Computed values

At the r²SCAN level, rhombohedral Ti4CN3 (R-3m, #166) shows an average volume per atom of 9.6 Å³/atom. At the HSE06+D3 level, orthorhombic TaI2Cl2 (Immm, #71) shows an average volume per atom of 28.8 Å³/atom. According to r²SCAN, triclinic TiTa2O6 (P-1, #2) has an average volume per atom of 11.4 Å³/atom. According to r²SCAN, rhombohedral Bi6SnO12 (R-3, #148) has an average volume per atom of 15.1 Å³/atom. In the lab, NbRhSi (Pnma) shows a volume of 14.48 Å³/atom (diffraction). At the r²SCAN level, orthorhombic NbRhSi (Pnma, #62) shows an average volume per atom of 14.6 Å³/atom. When Li2CdGeO4 (Pmn21) is measured, the volume is 11.65 Å³/atom (diffraction). According to r²SCAN, wurtz-stannite Li2CdGeO4 has an average volume per atom of 11.7 Å³/atom. At the r2SCAN+U level, triclinic Ca3Fe2Re2O12 (P1, #1) shows an average volume per atom of 11.9 Å³/atom. According to r²SCAN, EuBr2 (Fm-3m) has an average volume per atom of 33.1 Å³/atom. According to r²SCAN, orthorhombic LuPtAl (Pnma, #62) has an average volume per atom of 18.7 Å³/atom. At the r²SCAN level, orthorhombic BaSm2O4 (Pnma, #62) shows an average volume per atom of 16.6 Å³/atom. According to vdW-DF3-opt2, CsNaCd2 (R3m) has an average volume per atom of 39.3 Å³/atom. At the r²SCAN level, monoclinic MgZn3O4 (Cm, #8) shows an average volume per atom of 11.8 Å³/atom. According to r2SCAN+rVV10, hexagonal KTaSe3 (P6_3mc, #186) has an average volume per atom of 27.6 Å³/atom. At the r²SCAN level, orthorhombic KAu3Cd2 (Cmcm, #63) shows an average volume per atom of 25.0 Å³/atom. At the r2SCAN+rVV10 level, orthorhombic Zr3ZnO (Cmcm, #63) shows an average volume per atom of 16.8 Å³/atom. At the r2SCAN+D4 level, monoclinic HfZrS6 (Pm, #6) shows an average volume per atom of 20.9 Å³/atom.